K2Be(C2O4)2 (Pnma): calculated and measured properties

Volume: experiment: 13.14 Å³/atom (diffraction) | calculated: r2SCAN meta-GGA 13.11 Å³/atom